Computed values

formula & space group & case & theory & remark & result & lab value \\
\hline
NaLaOSe & R3m & - & HSE06@PBE & - & calculated VBM–CBM gap 3.0 eV & - \\
Ba$_5$Ta$_2$Nb$_2$O$_{15}$ & P$\bar{3}$m1 & - & PBEsol & - & hole eff. mass (directional harmonic avg.) 1.451 m_0; G$_{VRH}$ 64.20 GPa; Young's modulus (Voigt–Reuss–Hill average) 164.4 GPa; C11 243.1 GPa; C12 82.38 GPa; C13 73.68 GPa & - \\
FeB-type TiSi & Pnma & (001) surface, 10.0 Å film & PBEsol & doubtful: it includes the strain energy of another functional's geometry & surface energy 2.7 J/m^2 & - \\
In$_2$AlP$_3$ & Cc & - & r²SCAN & - & shortest interatomic contact 2.358 Å & - \\
ordered Si$_{0.5}$Ge$_{0.5}$ & Pmma & (100) slab, 4.0 Å film, hydrogen-capped & PBE & - & slab thickness between the outermost non-H nuclei 1.941 Å; minimum pair distance r$_{min}$ (H atoms omitted) 2.350 Å & - \\
InGaSSe & P3m1 & free-standing 2D crystal, 1 layer & HSE06@PBE & - & calculated minimum vertical band gap 2.189 eV & - \\
MgLiBi & F$\bar{4}$3m & (110) slab, 7.0 Å film & PBE & doubtful: the gap is so narrow that the bands may be crossed or inverted & calculated VBM–CBM gap 0.1 eV & bulk MgLiBi (antifluorite type, F-43m): band gap = 0.4 eV \\
ordered MnSi$_{0.5}$Ge$_{0.5}$ & P2$_1$ & (100) slab, 13.8 Å film & PBE & - & surface energy 1.5 J/m^2 & - \\
TiCo$_2$NiSi$_5$ & Imm2 & point defect W$_{\mathrm{Ti}}$, 1 in 4 & PBE & doubtful: it includes the strain energy of another functional's geometry & substitution energy 1.3 eV & - \\
YNiAl & P$\bar{6}$2m & - & WC & - & calculated VBM–CBM gap 0.0 eV & - \\
ordered PdSi$_{0.5}$Ge$_{0.5}$ & Pmc2$_1$ & point defect Bi$_{\mathrm{Ge}}$, 12.5% Bi & r²SCAN & - & DOS within ~0.4 eV of E$_F$ 0.286 states/eV per atom & - \\
GeSb2Te4 & R-3m & neutral Te interstitial, 28-atom cell & PBEsol & - & maximum host-atom displacement 0.961 Å & - \\
Ni$_3$Al$_4$ & C2/m & - & rev-vdW-DF2 & - & DOS within ~0.2 eV of E$_F$ 0.493 states/eV per atom & - \\
ordered Ga$_{0.5}$Al$_{0.5}$Sb & Cm & - & PBE & - & cell volume per atom 24 A^3/atom & - \\
tetragonal WSi$_2$ & - & (001) slab, 7.8 Å film & r2SCAN+SOC & doubtful: it includes the strain energy of another functional's geometry & surface energy 2.6 J/m^2 & - \\
o-SiP$_2$ & Pbam & free-standing 2D crystal, 2 layers & GLLB-SC & - & calculated minimum vertical band gap 2.202 eV & bulk SiP2 (Pbam): optical gap = 1.89 eV (300 K, optical absorption) \\
ordered PbS$_{0.5}$Se$_{0.5}$ & P4mm & (110) slab, 18.4 Å film & LDA & doubtful: it includes the strain energy of another functional's geometry & surface energy 0.4 J/m^2 & - \\
TeSeO6 & C2 & - & HSE06@PBE & - & calculated VBM–CBM gap 3.9 eV & - \\
Sc$_4$InAlN$_6$ & Cm & point defect Cd$_{\mathrm{Sc}}$ (site 4 of 4), 12.5% Cd & PBEsol & - & lattice parameter a 16.41 Å; b-axis lattice constant 3.161 Å; cell length c 5.407 Å; mean distance between the dopant and its 6 nearest neighbours 2.328 Å; volumetric strain based on volume per atom 1.305 % & - \\
diamond-cubic Ge & Fd-3m & (001) surface, 4.3 Å film, hydrogen-capped & r²SCAN & - & calculated minimum vertical band gap 2.627 eV & - \\
Sc3In2N5 & C2/m & (100) surface, 9.2 Å film & PBE & - & workfunction 5.1 eV & - \\
SnGe & Fmmm & - & PBE & - & lattice parameter a 5.511 Å; b-axis lattice constant 6.094 Å; cell length c 11.45 Å; density ρ 6.610 g/cc; average nearest-neighbor distance 2.727 Å; average bond length from Sn to its 6 closest atoms 3.047 Å & - \\
HfVS$_4$ & C2/m & free-standing 2D crystal, 1 layer & r²SCAN & - & electron spin polarization in an energy window around E$_F$ 89.76 %; maximum spin magnetic moment on a single atom 1.142 Bohr magnetons & - \\
InGaSbAs & R3m & (11$\bar{2}$0) slab, 8.8 Å film & PBE & - & surface energy 0.3 J/m^2 & - \\